crystal  space group  system  theory  remark  result  observed
corundum-type V₂O₃  -  (0001) surface, thickness t = 4.8 Å  WC  -  mean density of states in a window of roughly ±0.2 eV centred on EF 0.645 states/eV per atom; near-EF spin polarization 98.94 %; largest on-site spin moment 2.176 μB  -
hexagonal CaAgP  No. 189  neutral calcium self-interstitial, 27 atoms per supercell, pure elements as reference  BLYP  doubtful: it includes the strain energy of another functional's geometry  E_f 4.63 eV  -
ordered As₂Se₁.₅S₁.₅  -  two-dimensional crystal  GGA-PBE  -  mixing energy relative to isostructural As₂Se₃ and As₂S₃ sheets 2.076 meV per atom  -
rock salt MgO  -  (110) surface, thickness t = 10.5 Å  PBE+D3(BJ)  -  ionisation energy 4.66 eV  MgO (Fm-3m): ionisation energy 9.1 eV (UPS)
L12 ScAl3  Pm-3m  -  GGA-PBEsol  -  mean density of states in a window of roughly ±0.4 eV centred on EF 0.324 states/eV per atom  -
Zn5S3SeTe  Imm2  (100) surface, 5.9 Å film  HSE  -  conduction band minimum below the vacuum level 3.40 eV  -
2H-AlN  -  neutral nitrogen vacancy, 36-site supercell, μ_N at the N-rich limit  GGA-PBEsol  doubtful  E_f 6.16 eV  -
cubic PaO₂  No. 225  -  r²SCAN  -  mean density of states in a window of roughly ±0.4 eV centred on EF 0.904 states/eV per atom  -
orthorhombic Al₂InN₃  No. 36  -  GGA-PBE  -  cell length a 9.834 Å; unit-cell parameter b 5.655 Å; lattice constant c 5.249 Å  -
rhombohedral GaP  No. 166  -  GGA-PBE  -  volume per atom 21.0 Å³ per atom  GaP (F-43m): volume 20.24 Å³/atom (diffraction)
FeI2  -  Ga substituting for Fe in a sheet, under +0.5% of biaxial strain in its plane, 25% Ga  GGA-PBE  not the ground state  geometric thickness (center to center of the outermost atoms) 3.239 Å; mean distance between the dopant and its 6 nearest neighbours 2.893 Å; relative change in area per atom 0.000 %  -
WMoN  I-4m2  (100) surface, 4.2 Å film  GGA-PBEsol  -  surface energy per unit area 2.23 J/m²  -
rhombohedral In₂GaAlAs₄  No. 160  -  GGA-PBE  -  theoretical energy of the lowest unoccupied state relative to the highest occupied state 0.064 eV  -
monoclinic InSe  C2/m  sheet, 4 layers  PBE+D3  -  ionisation energy 5.39 eV  -
trigonal Hg₃Zn₂CdS₃Se₃  No. 157  neutral sulfur-on-selenium antisite defect, 36 atoms per supercell, pure elements as reference  r2SCAN+SOC  doubtful: it includes the strain energy of another functional's geometry  E_f -0.09 eV  -
orthorhombic Ga₃PAs₂  No. 44  (010) surface, thickness t = 6.0 Å  r²SCAN  doubtful: it includes the strain energy of another functional's geometry  surface energy per unit area 0.78 J/m²  -
tetragonal YLuV₂O₈  No. 82  -  SevenNet-l3i5 (machine-learned potential)  -  shear modulus (VRH average) 55.63 GPa; E_VRH 148.5 GPa; highest phonon frequency at q = 0 for the cell used in the calculation 801.9 cm-1; formation energy referenced to the I41/a phases of YVO₄ and LuVO₄ 2.211 meV per atom; VRH Poisson's ratio 0.334; longitudinal sound speed in the polycrystalline material 6.245 km/s  -
trigonal Nb₂WCN₂  No. 156  neutral niobium vacancy (next to 3 C and 3 N), 24-atom simulation cell  GGA-PBEsol  -  mean density of states in a window of roughly ±0.4 eV centred on EF 0.223 states/eV per atom  -
orthorhombic Ti₃VO₈  No. 21  -  r²SCAN  doubtful: it includes the strain energy of another functional's geometry  heat of formation -3.13 eV atom⁻¹  -
tetragonal ordered KBr₀.₅Cl₀.₅  No. 123  -  GGA-PBEsol  -  highest phonon frequency at q = 0 for the cell used in the calculation 141.2 cm-1; formation energy referenced to the Pm3̄m phases of KCl and KBr 9.256 meV per atom  -
Fe3Ni2  P4/mmm  Co substituting for Ni (site 2 of 2), 12.5% Co  GGA-PBE  -  mean density of states in a window of roughly ±0.4 eV centred on EF 0.880 states/eV per atom; near-EF spin polarization -38.93 %; net magnetic moment of the simulation cell (spin only) 36.76 μB; largest on-site spin moment 2.645 μB  -
monoclinic Sc₅InN₆  No. 12  -  GGA-PBE  -  heat of formation -1.52 eV atom⁻¹  -
orthorhombic Fe₂CoNi  No. 47  -  GGA-PBEsol  -  total magnetic moment per atom 1.76 Bohr magnetons per atom  -
alpha-quartz SiO₂  No. 152  gallium-on-silicon substitution, substitution level 1/9  GGA-PBEsol  -  net magnetic moment of the simulation cell (spin only) 1 μB; largest on-site spin moment 0.146 μB  -